Calculated properties

DFT-PBEsol gives wurtzite AlSb an atomic volume of 29.3 Å^3/atom. When AlSb (F-43m) is measured, the volume is 28.86 Å³/atom (diffraction).

DFT-PBE predicts that substitutional Li on the Mg site in geikielite (TiMgO₃) (space group #148) (1 in 8) has an a of 5.094 Å, a cell length c of 14.07 Å, an average nearest-neighbor distance at the 6-coordinate dopant site of 2.191 Å and a relative change in mean atomic volume of 0.177 %.

DFT-PBE predicts that substitutional Sn on the Sb site in In₃As₂Sb (space group #119) (1 in 5) (remark: doubtful: it includes the strain energy of another functional's geometry) has a ΔE_sub of 0.94 eV.

DFT-PBE gives HfZr2N3 (space group Pmmn) an atomic volume of 12.0 Å^3/atom.

DFT-PBE predicts that substitutional Cu on the Mn site in cubic perovskite MnKF₃ (14.3% Cu) (remark: not the ground state) has an a of 4.233 Å, an average nearest-neighbor distance at the 6-coordinate dopant site of 2.169 Å and a relative change in mean atomic volume of -2.183 %.

PBE+D3 gives a sheet of Sb2Se2Te (space group R-3m) (2 layers) a calculated direct band gap of 0.553 eV.

DFT-r2SCAN gives a neutral Mo antisite on the Nb site in Al₁₀MoNb (space group #148) (48-atom cell) a density of electronic states g(E) within roughly 0.4 eV on either side of the Fermi level of 0.201 states/eV per atom.

DFT-PBE predicts that LaNaO₂(110) (space group #141) (10.2 Å film) has a surface energy of 1.13 J/m².